formula & symmetry & system & functional & remark & volume [Å³/atom] & experiment \\
\hline
TiMo₃Si₂C₆ & P3m1, #156 & - & HSE06 & - & 12 & - \\
ordered GaAs₀.₂₅Sb₀.₇₅ & Pmm2, #25 & - & PBEsol & - & 27 & - \\
Ta₂Co & I4/mcm, #140 & - & r2SCAN & - & 15 & volume = 15.49 Å³/atom (diffraction) \\
MgPd₂Ga & Fm3̄m, #225 & - & PBEsol & - & 15 & - \\
ordered Mg₀.₅Zn₀.₅Se & P3m1, #156 & pressurized to 1.5 GPa & PET-MAD-S 1.6 (machine-learned potential) & - & 24 & - \\
Pd₇Li & Fm3̄m, #225 & - & r²SCAN+rVV10 & - & 14 & - \\
zinc-blende indium monoantimonide & - & ε_[110] = +3.6%, uniaxial & HISS+SOC & - & 35 & unstrained InSb (F-43m): volume = 33.98 Å³/atom (diffraction) \\
ZrTiGe2O8 & Immm & at 10 GPa & HSE06 & - & 10 & - \\
PbCdSnSe₃ & P3m1, #156 & - & r2SCAN & - & 27 & - \\
YFClI & R3m, #160 & - & HSE06+D3(BJ) & - & 24 & - \\
lanthanum ditelluride (LaTe₂) & C2/m, #12 & ε_[100] = +0.75%, uniaxial & PBEsol & - & 36 & unstrained LaTe2 (P4/nmm): volume = 31.74 Å³/atom (diffraction) \\
Ca2HgZnSe4 & R3m & - & HSE06 & - & 31 & - \\
SrFeF₆ & R3̄, #148 & - & PBEsol & doubtful: two programs disagree under PBEsol & 17 & - \\
δ-TaNO & - & -0.75% (001) biaxial strain & BEEF-vdW & - & 13 & unstrained TaNO (P21/c): volume = 10.66 Å³/atom (diffraction) \\
RhAsTe & P2₁3, #198 & - & PBEsol & - & 19 & - \\
ordered Mg₂CuSn₀.₅Ge₀.₅ & P6̄m2, #187 & - & PET-MAD-S 1.6 (machine-learned potential) & - & 19 & - \\